AlB2N2P (P3m1), -2% biaxial strain in the (0001) plane
functional: DFT (PBEsol)
volume: 9.2 Å³ per atom

KTO (Pm-3m), at 2 GPa
functional: DFT-LDA
volume: 12.2 Å³ per atom
expt.: KTaO3 (Pm-3m) at ambient pressure: volume 12.69 Å³/atom (298 K, diffraction)